| Formula | Space group | Theory | Remark | Result | observed |
|---|---|---|---|---|---|
| CuAl2-type Zr2Ni | - | r2SCAN | - | density 7.296 g/cm³; mean distance to the nearest neighbour 2.707 Å; lattice constant a 6.473 Å; lattice constant c 5.240 Å; mean distance from the Ni site to its 10 nearest neighbours 2.725 Å | density 7.234 g/cm³ (single crystal, 293 K), a = 6.487, c = 5.266 Å (diffraction) |
| NaF | P63/mmc | PBEsol | - | density 2.318 g/cm³; mean distance to the nearest neighbour 2.247 Å; lattice constant a 3.892 Å; lattice constant c 4.585 Å; mean distance from the Na site to its 5 nearest neighbours 2.265 Å | NaF (cubic, Fm-3m): density 2.79 g/cm³ (single crystal, 298 K) |
| Ca3Zn | P-6m2 | r2SCAN | - | density 2.137 g/cm³; mean distance to the nearest neighbour 3.294 Å; lattice constant a 3.973 Å; lattice constant c 10.55 Å; mean distance from the Zn site to its 12 nearest neighbours 3.521 Å | Ca3Zn (Re3B type, Cmcm): density 2.2 g/cm³ (X-ray density, X-ray diffraction) |
| Ca2SbAu | I4/mmm | r2SCAN | - | density 6.314 g/cm³; mean distance to the nearest neighbour 3.241 Å; mean distance from Sb to its 8 nearest neighbours 3.242 Å | - |
| W3Ta2C5 | P-6m2 | r2SCAN | - | density 14.95 g/cm³; mean distance to the nearest neighbour 2.206 Å; lattice constant a 2.958 Å; lattice constant c 14.26 Å; mean distance from the Ta site to its 6 nearest neighbours 2.266 Å | - |
| BaSrMg | Imma | r2SCAN | - | density 2.877 g/cm³; mean distance to the nearest neighbour 3.750 Å; lattice constant a 7.380 Å; lattice constant b 7.981 Å; lattice constant c 9.770 Å; mean distance from the Sr site to its 12 nearest neighbours 4.046 Å | - |
| Rb2HgSe | Fm-3m | HSE06 | - | density 5.133 g/cm³; mean distance to the nearest neighbour 3.617 Å; lattice constant a 8.354 Å; mean distance from the Rb site to its 8 nearest neighbours 3.617 Å | - |
| Cs2HgGeSe4 | I-42m | HSE06 | - | density 5.263 g/cm³; mean distance to the nearest neighbour 2.723 Å; lattice constant a 8.701 Å; lattice constant c 7.126 Å; mean distance from the Cs site to its 14 nearest neighbours 3.909 Å | - |
| VCr3S6 | R-3 | r2SCAN | not the ground state | density 3.758 g/cm³; mean distance to the nearest neighbour 2.399 Å; lattice constant a 6.042 Å; lattice constant c 16.74 Å; mean distance from S to its 4 nearest neighbours 2.414 Å | - |
| ZrSi2C3 | Imm2 | r2SCAN | - | density 4.183 g/cm³; mean distance to the nearest neighbour 1.930 Å; lattice constant a 3.211 Å; lattice constant b 9.925 Å; lattice constant c 4.569 Å; mean distance from the Zr site to its 4 nearest neighbours 2.189 Å | - |
| Ba2ScAsS6 | Fm-3m | r2SCAN | - | density 4.109 g/cm³; mean distance to the nearest neighbour 2.622 Å; lattice constant a 9.826 Å; mean distance from S to its 2 nearest neighbours 2.456 Å | - |
| Pb5SSe2Te2 | R3m | r2SCAN | - | density 7.954 g/cm³; mean distance to the nearest neighbour 3.111 Å; lattice constant a 4.440 Å; lattice constant c 54.34 Å; mean distance from the Pb site to its first shell of neighbours 3.144 Å | - |